LiGeBO4 (space group I-4) by r2SCAN meta-GGA => mean atomic volume 10.0 Å^3/atom [observed: volume = 9.99 Å³/atom (diffraction)]
Ba2LuTaO6 (space group P2_1/c) by r2SCAN meta-GGA => magnetic moment per atom 0.00 Bohr magnetons per atom
La2CuGaO6 (space group I4/m) by r2SCAN meta-GGA => crystallographic density Dx 7.21 g/cc, crystal binding energy relative to isolated atoms 5.74 eV atom⁻¹
CaCrCl6 (space group R3) by r2SCAN+rVV10 => formation energy per atom -1.76 eV atom⁻¹
GeTeSe (space group I212121) by AFQMC on cohesion (with the RPA's size correction) => E_coh (AFQMC) 3.16 eV atom⁻¹, correlation share of E_coh 56 %
RbSrBi (space group Pnma) by r2SCAN meta-GGA => formation energy per atom -0.88 eV atom⁻¹
Bi3Sb (space group Pnma), orbitals: Bi Sb by r2SCAN+D4 => computed difference between the minimum direct gap and the fundamental band gap of the freestanding monolayer 0.02 eV, monolayer ionization potential 3.95 eV, work function difference ΔΦ between the two faces of a free-standing layer 0.00 eV, computed bandgap difference ΔEg (isolated layer minus bulk crystal) 0.09 eV, total magnetic moment per area of an isolated single layer 0 μB per nm²
elpasolite Rb2NaLuF6 by HSE06 hybrid DFT => computed minimum direct energy gap 8.65 eV
Mn3Fe3BP2 (space group P-62m) by r2SCAN meta-GGA => formation energy per atom -0.45 eV atom⁻¹
Sc3TaC4 (space group Pm-3m) by r2SCAN meta-GGA => formation energy per atom -0.54 eV atom⁻¹
BaCu2Ge2 (space group Pnma) by r2SCAN meta-GGA => formation energy per atom -0.29 eV atom⁻¹
BaRh2SnGe (space group P4/nmm) by r2SCAN meta-GGA => shear modulus G 33 GPa, E 83 GPa